DFT results

* InBiSi₂O₇ (C2): QSGW strong optical absorption onset E_onset at 10 μm⁻¹ 6.803 eV, 589 nm reflectivity 7.888 %, RI at 589 nm 1.781, 589 nm extinction coefficient 0.000, RI at 193 nm 2.205, 193 nm extinction coefficient 0.053
* ordered FrNa₀.₅Li₀.₅Se (P4̄m2), -1.5% [100] uniaxial strain: hybrid DFT (HSE06) strong optical absorption onset E_onset at 10 μm⁻¹ 3.911 eV, 589 nm reflectivity 13.14 %, RI at 589 nm 2.137, 589 nm extinction coefficient 0.000, RI at 193 nm 1.710, 193 nm extinction coefficient 1.489
* SnS₂ (tin disulfide) (P6̄m2): HSE06+D3(BJ) strong optical absorption onset E_onset at 10 μm⁻¹ 2.503 eV, 589 nm reflectivity 26.65 %, RI at 589 nm 3.119, RI at 193 nm 3.146, 193 nm extinction coefficient 1.801 [expt.: SnS2 (P-3m1): refractive index = 2.16 (along c)]
* Cs₂Cu₂HfTe₄ (C222): DFT-PBEsol strong optical absorption onset E_onset at 10 μm⁻¹ 1.898 eV, 589 nm reflectivity 37.94 %, RI at 589 nm 3.816, 589 nm extinction coefficient 1.184, RI at 193 nm 1.990, 193 nm extinction coefficient 1.872
* stannite-type copper zinc germanium sulfide, +3% [001] uniaxial strain: hybrid DFT (HSE06) strong optical absorption onset E_onset at 10 μm⁻¹ 3.085 eV, 589 nm reflectivity 20.77 %, RI at 589 nm 2.672, 589 nm extinction coefficient 0.067, RI at 193 nm 2.547, 193 nm extinction coefficient 1.292 [expt.: unstrained Cu2ZnGeS4 (I-4): refractive index = 2.65 (at 886 nm, variable-angle spectroscopic ellipsometry)]
* Ca₅B₃O₉F (Cm): MS1 strong optical absorption onset E_onset at 10 μm⁻¹ 6.913 eV, 589 nm reflectivity 6.511 %, RI at 589 nm 1.685, 589 nm extinction coefficient 0.000, RI at 193 nm 2.057, 193 nm extinction coefficient 0.083
* BaNa2SiS3Se (P1): hybrid DFT (HSE06) strong optical absorption onset E_onset at 10 μm⁻¹ 4.754 eV, 589 nm reflectivity 13.25 %, RI at 589 nm 2.145, 589 nm extinction coefficient 0.000, RI at 193 nm 2.463, 193 nm extinction coefficient 1.323
* c-boron nitride, shear strain of +3.6% between the [110] and [001] directions: hybrid DFT (HSE06) strong optical absorption onset E_onset at 10 μm⁻¹ 10.36 eV, 589 nm reflectivity 11.55 %, RI at 589 nm 2.030, 589 nm extinction coefficient 0.000, RI at 193 nm 2.195, 193 nm extinction coefficient 0.000 [expt.: unstrained BN (zincblende, F-43m): refractive index = 2.117 (nominally at 540-590 nm)]